formula	space group	case	method	remark	result	lab value
TaAgPtNi	I-4m2, no. 119	-	r2SCAN	-	N(E) within ~0.2 eV of E_F 0.775 states/eV per atom; mean carrier speed at the Fermi energy 2.651 10⁵ m/s; unscreened plasma energy averaged over polarisation directions 3.659 eV; basal-plane Drude plasma energy ħω_p 4.295 eV; intraband plasma frequency ω_p (E ∥ c) 1.813 eV; ρ × λ (directional average) 12.62 10⁻¹⁶ Ω m²	-
Sr2CuZn	R3m, no. 160	[11-20] axis strained uniaxially by +3.6%	r2SCAN	-	N(E) within ~0.2 eV of E_F 0.680 states/eV per atom; mean carrier speed at the Fermi energy 5.052 10⁵ m/s; strain energy E_s 3.205 meV per atom; axial stress under uniaxial loading (tensile positive) 0.926 GPa	-
Fe2P2O7	C2/m	-	PBEsol	-	density ρ 3.960 g cm⁻³; mean nearest-neighbor separation 1.625 Å; unit-cell edge length a 6.497 Å; lattice parameter b 7.956 Å; lattice constant c 4.719 Å; angle between the a and c axes of the conventional cell 100.8 deg	-
CaPbCdO2Br2	Cm, no. 8	-	HSE06	-	atomic volume 22.4 Å³ per atom	-
2H-GaP	-	-	DD-RSH-CAM	-	calculated lowest direct bandgap 2.216 eV	GaP (P63mc): band gap 2.19 eV (nanostructure, film, 10 K, photoluminescence excitation)
InGa3P4	P3m1	-3.6% biaxial strain in the (10-10) plane, other dimensions held	PBEsol	doubtful	direction-averaged optical dielectric constant 10.24; orientationally averaged refractive index in the long-wavelength limit 3.200	-
hexagonal close-packed Ir	-	-	MS2	doubtful	mean carrier speed at the Fermi energy 5.295 10⁵ m/s	-
GaAlB2N4	Amm2, no. 38	-	TASK	doubtful	CBM effective mass 0.47 mₑ	-
Na2Ag2TiS4	C222	-	PET-MAD-S 1.6 (machine-learned potential)	without LO-TO splitting	highest optical phonon frequency at Γ 406 cm^-1	-
CaScTaPt2	I-4m2, no. 119	-	PBEsol	-	elastic stiffness constant C33 165.3 GPa; elastic stiffness constant C44 33.83 GPa; unscreened plasma energy averaged over polarisation directions 2.920 eV; basal-plane Drude plasma energy ħω_p 2.969 eV; intraband plasma frequency ω_p (E ∥ c) 2.818 eV; ρ × λ (directional average) 22.23 10⁻¹⁶ Ω m²	-
CrCl3	R-3c, no. 167	fixed MoCl3 cell	r2SCAN	-	mean nearest-neighbor separation 2.400 Å; average Cr-site bond length (6 nearest neighbors) 2.400 Å	-
Cr3N	P6_322, no. 182	(0001) biaxial strain, ε = -1.5%	r2SCAN	-	atomic volume 9.8 Å³ per atom	-